Computed values

Within GGA-PBE, NiFeV₆ (space group Pm3̄) is found to have a lattice parameter a of 4.656 Å, a calculated density of 6.911 g/cc and a mean nearest-neighbor separation of 2.381 Å.
Within GGA-PBE, NbBiLi₂O₆ (space group R3̄) is found to have an average volume per atom of 12 Å3/atom.
W₂GdCsO₈ (space group C2/c) was studied in PBE+U, where its formation energy equals -2.7 eV atom⁻¹.
Within PBEsol+D3(BJ), CaSO4 (space group F-43m) is found to have an average volume per atom of 25 Å3/atom. Measurements on CaSO4 (Cmcm) find a volume of 12.73 Å³/atom (diffraction).